DFT results

We ran hybrid DFT (HSE06) on Pb2LuNbO6 [R3] and found that its calculated least direct gap is 4.10 eV, its density is 8.94 g/cm³ and its energy above competing phases is 45 meV/atom.
We ran r²SCAN+rVV10 on monoclinic Rb3GdF6 [P21/c, monoclinic] and found that its volume is 20.7 Å³/atom.
We ran DFT (r2SCAN) on orthorhombic TiPdGe [Pnma, orthorhombic] and found that its bulk modulus is 165 GPa.
We ran DFT (r2SCAN) on wurtzite-derived MgGeN2 and found that its net moment is 0.00 μB/atom.
When trigonal MnGeI [P-3m1, trigonal] is calculated with r²SCAN+rVV10, the density is 5.59 g/cm³, the energy above competing phases is 224 meV/atom, the cohesive energy is 3.23 eV/atom and the states at Fermi level is 0.09 per eV per atom.
We ran rev-vdW-DF2 on trigonal RhTeI [P3m1, trigonal] and found that its volume is 27.3 Å³/atom.
When LaMgBeH7 [P1] is calculated with r²SCANh, the energy of formation is -0.36 eV/atom.
When tetragonal ZnAl2S4 [P-42c, tetragonal] is calculated with DFT (r2SCAN), the volume is 21.4 Å³/atom. In experiments on ZnAl2S4 (Fd-3m), the volume is 17.88 Å³/atom (diffraction).